Formula & Space group & System & observed & Functional & Remark & Result \\
\hline
SnCuAg2 & Pmm2, #25 & - & - & GGA-PBEsol & - & formation enthalpy 0.01 eV/atom \\
ordered Sn0.75Si0.25O2 & Pmmm, #47 & under biaxial strain of +2% in the (010) plane & - & AM05 & - & hole effective mass (harmonic mean over directions) 2.032 m_e \\
Sc2Ga5InN8 & P-42m, #111 & -2% strain applied along the [001] axis & - & GGA-PBEsol & - & mean strain normal to the load axis 0.804 % \\
ThLa & Pm-3m & - & - & SevenNet-0 (machine-learned potential) & without LO-TO splitting & highest optical phonon frequency at Γ 31 cm-1 \\
CdCl2 & - & sheet, -0.8% biaxial strain in its plane & - & GGA-PBEsol & - & electron affinity (EA) 3.90 eV \\
AlBiO3 & R3m, #160 & - & AlBiO3 (perovskite, R3c): density = 8.201 g/cm³ (from unit-cell volume) & GGA-PBEsol & - & volumetric mass density 7.365 g cm⁻³; average nearest-neighbor distance ⟨dNN⟩ 2.069 Å; lattice parameter along the a axis 3.418 Å; lattice constant c 37.97 Å; average Bi-site bond length (first coordination sphere) 2.306 Å \\
wurtzite zinc sulfide & P63mc, #186 & hexagonal wurtzite as starting point & volume = 19.81 Å³/atom (diffraction) & MACE-MPA-0 (machine-learned potential) & - & volume per atom 20.3 A^3/atom \\
Zr2Pb4Sb2O13 & Imm2, #44 & P = 3 GPa & - & HSE06@PBE & - & computed smallest direct gap 3.443 eV \\
ordered Hf0.5Zr0.5N & P-3m1, #164 & - & - & PET-OMAD-S (machine-learned potential) & - & volume per atom 11.5 A^3/atom \\
tantalum pentoxide (Ta2O5) & Pmmn, #59 & +0.75% strain applied along the [010] axis & - & GGA-PBE & - & longest Ta–X distance (X = first-shell neighbor) 2.240 Å; mean strain normal to the load axis -0.250 % \\
NiBaSe2 & R-3m, #166 & under biaxial strain of -1% in the (0001) plane & - & GGA-PBEsol & - & lattice strain perpendicular to the (0001) planes 0.988 % \\
ZnAu & Fd-3m, #227 & at the lattice parameters of LiZn & - & GGA-PBE & - & density of states within about 0.2 eV of the Fermi energy 0.231 states/eV per atom; mean carrier speed at the Fermi energy 14.59 10⁵ m/s \\
Cu6Ir3Pt & P-6m2 & at 8 GPa & - & PW91 & - & computed Eg 0.00 eV \\
WCrO6 & P4/mmm & at 6 GPa & - & GGA-PBEsol & - & lattice parameter along the a axis 3.695 Å; lattice constant c 7.309 Å; volumetric mass density 5.522 g cm⁻³; average nearest-neighbor distance ⟨dNN⟩ 1.817 Å; minimum distance from W to its nearest neighbors 1.847 Å; longest W–X distance (X = first-shell neighbor) 1.887 Å \\
PbPtSe4 & - & sheet & - & HSE & - & electron affinity (EA) 5.43 eV \\
MgHg2SeTe2 & Imm2, #44 & - & - & PET-OMat-S (machine-learned potential) & - & G_VRH 13.50 GPa; E_VRH 36.01 GPa \\
TiMg2GeO6 & R3, #146 & - & - & GGA-PBE & - & volumetric mass density 4.268 g cm⁻³; average nearest-neighbor distance ⟨dNN⟩ 1.917 Å; lattice parameter along the a axis 5.064 Å; lattice constant c 13.94 Å; mean distance between the titanium site and the 6 closest atoms 1.992 Å \\
α-Si3N4 & P31c & +2.4% biaxial strain in the (10-10) plane, other dimensions held & unstrained Si3N4 (P31c): optical gap = 5.6 eV (powder, diffuse reflectance edge) & HSE06@PBE & - & computed Eg 5.86 eV \\
rhombohedral chromium(III) chloride & - & -0.75% strain applied along the [11-20] axis & unstrained CrCl3 (hexagonal): density = 2.87 g/cm³ (298 K); unstrained CrCl3 (rhombohedral layered, R-3): a = 5.942, c = 17.333 Å (225 K, hexagonal setting, single crystal diffraction) & r2SCAN+rVV10 & - & lattice parameter along the a axis 5.958 Å; lattice constant c 17.26 Å; volumetric mass density 2.988 g cm⁻³; average nearest-neighbor distance ⟨dNN⟩ 2.342 Å; minimum distance from Cl to its nearest neighbors 2.341 Å; longest Cl–X distance (X = first-shell neighbor) 2.346 Å \\
chromium nitride (CrN) & P-6m2, #187 & at the lattice parameters of WN & unstrained CrN (phase not stated): ordered moment = 2.4 μB (for Cr, 77 K) & r2SCAN+rVV10 & - & density of states within about 0.2 eV of the Fermi energy 0.779 states/eV per atom; mean carrier speed at the Fermi energy 2.137 10⁵ m/s; DOS spin polarization near EF 88.79 %; largest atomic spin magnetic moment 1.347 Bohr magnetons \\
NbTaHf2N4 & Pmm2, #25 & - & - & optB88-vdW & - & density of states within about 0.2 eV of the Fermi energy 0.298 states/eV per atom \\
Hf2ScYO7 & C2, #5 & - & - & MACE-MPA-0+D3(BJ) (machine-learned potential) & - & lowest zone-center optical phonon frequency (negative if imaginary) 51.33 cm-1 \\
WSSe & - & sheet, +2.4% biaxial strain in its plane & - & Stillinger-Weber (force field) & - & lowest zone-center optical phonon frequency (negative if imaginary) 200.7 cm-1 \\
AsTaF8 & Cmmm, #65 & - & - & PET-MAD-S 1.6+D3(BJ) (machine-learned potential) & - & compression modulus 20 GPa \\
La2FeAlO6 & P4/mmm & - & - & WC & - & computed Eg 0.00 eV \\
NbVK2O6 & Fm-3m, #225 & - & - & r²SCAN & - & volumetric mass density 4.475 g cm⁻³; average nearest-neighbor distance ⟨dNN⟩ 2.077 Å; lattice parameter along the a axis 7.787 Å; mean distance between the potassium site and the 12 closest atoms 2.753 Å \\
CrTaCN & Pmm2, #25 & - & - & GGA-PBE & - & volumetric mass density 10.96 g cm⁻³; average nearest-neighbor distance ⟨dNN⟩ 2.110 Å; lattice parameter along the a axis 2.764 Å; b 2.888 Å; lattice constant c 4.917 Å; mean distance between the chromium site and the 6 closest atoms 2.115 Å \\
Zr6AlSiC4 & P-6m2 & - & - & GGA-PBEsol & - & volume per atom 15.2 A^3/atom \\
RuZrCa2O6 & P4/mmm, #123 & - & - & SevenNet-0 (machine-learned potential) & without LO-TO splitting & highest optical phonon frequency at Γ 741 cm-1 \\
Y3In2GaN6 & P4mm & - & - & r²SCAN & - & CBM effective mass 0.15 m_e \\
ZrSiGe2 & P-4m2 & - & - & GGA-PBE & - & computed Eg 0.00 eV \\
BiNbLi2O6 & R3, #146 & - & - & GGA-PBE & - & hole effective mass (harmonic mean over directions) 2.252 m_e \\